First-principles data

Compound  Symmetry  Theory  Remark  Result
0.18% Nb-doped Cu with 200 nm grains and Σ5(100) twist GBs  -  DFT (PBE)  -  Ea of the host metal in the covered GB 1.18 eV; segregation energy E_seg -0.712 eV
trigonal BeCo3Si2  P-3m1  DFT (PBE)  -  crystal density 6.66 g/cm³; energy relative to the most stable decomposition products 56 meV per atom; energy of cohesion 5.19 eV per atom; total DOS at the Fermi energy 0.39 per eV per atom
−2%-strained In4AsP2Sb  -  DFT (PBEsol)  -  ΔE vs. binaries 35.6 meV per atom
monoclinic HgO7S2 (010) surface  P2_1/c  r²SCAN+rVV10  -  ionization energy (IE) calculated with a semilocal XC functional 8.87 eV; semilocal EA 5.62 eV
BaRe2P2  I4/mmm  r2SCAN meta-GGA  -  net magnetic moment μ 0.0 μ_B/atom
FeSi-type OsSi (111) surface  -  r2SCAN meta-GGA  may be polar  specific surface energy 2.5 J/m²
cubic CPbSc3  Pm-3m  r2SCAN meta-GGA  -  net magnetic moment μ 0.0 μ_B/atom
monoclinic BeF4Sr  P2_1/c  an estimate of Eu²⁺'s light (r²SCAN+U ΔSCF and a learned potential's force constants, scaled to measurement)  -  estimated energy of the Eu(II) 5d → 4f emission transition 3.17 eV